Simulation summary

crystal	symmetry	case	measured	method	remark	result
Ga4SnSb2Te	I-42m, No. 121	-	-	derived from AMSET without the carriers' screening of phonons (r²SCAN's bands fitted to HSE06's, with spin-orbit coupling), and from the phonons' Boltzmann equation (r²SCAN+rVV10)	-	peak p-type ZT at 600 K with the lattice thermal conductivity scaled from 300 K 0.332
ZnCrF5	P-1, No. 2	temperature: 300	-	HSE06	-	relative contribution of four-phonon processes to the scattering of heat-carrying modes at 300 K, from the Boltzmann transport equation with HSE06 24.2 %; HSE06 BTE mean free path Λ_50 at 50% thermal conductivity accumulation at 300 K 1.4 nm
CaCu5-type YCu5	-	-	-	r2SCAN	-	width of the photon-energy interval showing hyperbolic behaviour 0.00 eV; C* 10; lightness L* 83; color coordinate a* 1; CIE b* 10; minimum plasma energy over polarizations 4.91 eV
Cu2GaAlO4	P-3m1, No. 164	-	-	r2SCAN	-	average volume per atom 10.4 Å³ per atom
zinc-blende MgS	-	-	MgS (rock salt, Fm-3m): electronic permittivity = 5.1	r2SCAN	-	optical permittivity ε_opt 3.76; lowest optical phonon frequency at Γ 338 cm⁻¹; wavenumber of the highest vibrational mode at the Brillouin zone center with TO–LO splitting 435 cm⁻¹
BeZnGe2Sb4	I-42m	-	-	HSE06	-	ρ_calc 5.48 g/cm3; signed distance to the hull of all other phases (positive above) 29 meV/atom
Zr12Tl3Sn	Pmmm, No. 47	(1 1 1) surface plane	-	r2SCAN	-	surface energy σ 1.69 J/m²
AgZn2InTe4	I-42m	-	-	HSE06 with independent particles	-	ε_∞ (HSE06-IPA) 7.56; optical absorption coefficient at 248 nm (HSE06 bands) 97.34 per μm
Cs3Nd(PO4)2	P21/m, No. 11	temperature: 300	-	Boltzmann equation in the hybrid HSE06	-	κ_l,avg (HSE06, T = 300 K) 0.695 W/mK; lowest directional lattice thermal conductivity at 300 K from the Boltzmann transport equation with HSE06 0.47 W/mK; ratio of κ_L along the most conductive direction to that along the least conductive at 300 K (Boltzmann transport, HSE06) 2.08; HSE06-BTE average phonon linewidth normalized by frequency at 300 K 4.31 %; ratio of coherences' conductivity κ_C to total lattice thermal conductivity at 300 K (Boltzmann equation, HSE06) 33.52 %
Pa3Ru9B2	P-3m1, No. 164	-	-	r2SCAN	-	average volume per atom 14.9 Å³ per atom
epsilon-Ag2V4O11	-	-	-	Boltzmann equation in r²SCAN	-	wave-like tunneling fraction of the lattice thermal conductivity at 300 K from the Boltzmann transport equation with r2SCAN 32.84 %; lattice thermal conductivity anisotropy κ_max/κ_min at 300 K (r2SCAN) 2.93; lowest directional κ_L at 300 K (r2SCAN) 1.07 W/mK; mean relative phonon linewidth at 300 K (r2SCAN) 6.2 %; directionally averaged lattice thermal conductivity κ_L at 300 K from the r2SCAN phonon BTE 1.88 W/mK
Ti6MoCo5	Immm, No. 71	-	-	r²SCAN, for the best-conducting or the mean polarisation	above a zero of ε1 at 0.90 eV that is too damped to count	lowest plasmon energy (best-conducting or mean polarization) 15.38 eV
Mn3Al5	I4/mmm, No. 139	-	-	r2SCAN	-	magnetization M 0.00 Bohr magnetons per atom
Sc3ReO	R-3c, No. 167	-	-	r²SCAN, from the optical spectrum	-	intraband plasma energy ħω_p 3.05 eV
Li2BeI4	I-42m	-	-	HSE06	-	computed E_gap 5.31 eV
ordered Sr0.8Ca0.2Te	I4/m, No. 87	-	-	r²SCAN+rVV10	-	bulk modulus B_0 38 GPa
La2Cu7Ga3	P2/m, No. 10	-	-	r2SCAN	-	ρ_calc 7.88 g/cm3; signed distance to the hull of all other phases (positive above) 15 meV/atom; crystal binding energy relative to isolated atoms 3.97 eV per atom; DOS at the Fermi level 0.43 per eV per atom
Bi2Sn4Se7	C2/m	-	-	r²SCAN+rVV10	-	bulk modulus B_0 38 GPa
Sb3Te2S	P-3m1, No. 164	-	-	HSE06	without spin-orbit coupling	computed E_gap 0.00 eV
chalcopyrite ZnSnAs2	I-42d, No. 122	-	band gap = 0.7 eV (polycrystal, thermal gap from Arrhenius slope of high-temperature conductivity)	HSE06+D3	-	computed E_gap 0.91 eV
Ba3Al3N5	C2/c, No. 15	-	-	r2SCAN	-	bulk modulus B_0 89 GPa
SrLaPb6	P4/mmm, No. 123	-	-	r2SCAN	-	spin polarization of the current (negative for minority spin) 0.00 %; minimum plasma frequency over all directions 5.49 eV; max. eigenvalue of the ω_p tensor 6.27 eV; resistivity–mean free path product 12.9 10⁻¹⁶ Ω m²; ρλ along the best axis 11.0 10⁻¹⁶ Ω m²; ρ_0λ along the worst transport axis 14.2 10⁻¹⁶ Ω m²
Sc2GeS	R-3m, No. 166	-	-	Boltzmann equation in r²SCAN	without scattering by electrons; metallic, and in good metals electrons carry most of the heat; the lattice part leaves out scattering by electrons, so may be too high	electronic thermal conductivity at 300 K from the Wiedemann–Franz law (r2SCAN) 28.00 W/mK; max/min LTC anisotropy at 300 K (DFT-r2SCAN + BTE) 1.02; κ_lat along the lowest-conductivity axis (T = 300 K, BTE, r²SCAN) 13.50 W/mK; r²SCAN-calculated mean κ_ph at 300 K 13.67 W/mK
ordered In0.75Al0.25P	I-42m, No. 121	(1 0 1) surface plane	-	r2SCAN	-	surface energy σ 1.03 J/m²